chalcopyrite LiGaSe2: theory against experiment

Lattice constant c: lab: 10.728 Å (powder X-ray diffraction); 10.732 Å (single crystal, 296 K, single-crystal X-ray diffraction) | calculated: r²SCAN 10.83 Å; GGA-PBEsol 10.78 Å; HSE 10.87 Å
Band gap: lab: 3.3 eV (powder, diffuse reflectance); 3.4 eV (powder, optical band gap) | calculated: GGA-PBEsol 2.12 eV; r2SCAN+D4 2.75 eV; evGW0@r2SCAN 3.91 eV; mBJ 3.34 eV; DFT-LDA 2.12 eV; HSEsol 3.12 eV; HSE 3.18 eV; r²SCAN 2.70 eV; MGGAC 3.55 eV; GGA-PBE 1.92 eV; rev-vdW-DF2 1.88 eV; GW (G0W0@r2SCAN) 3.76 eV; PBE0 3.90 eV; N12 2.21 eV
Lattice constant a: lab: 5.863 Å (single crystal, 296 K, single-crystal X-ray diffraction); 5.861 Å (powder X-ray diffraction) | calculated: HSE 5.866 Å; GGA-PBEsol 5.848 Å; r²SCAN 5.872 Å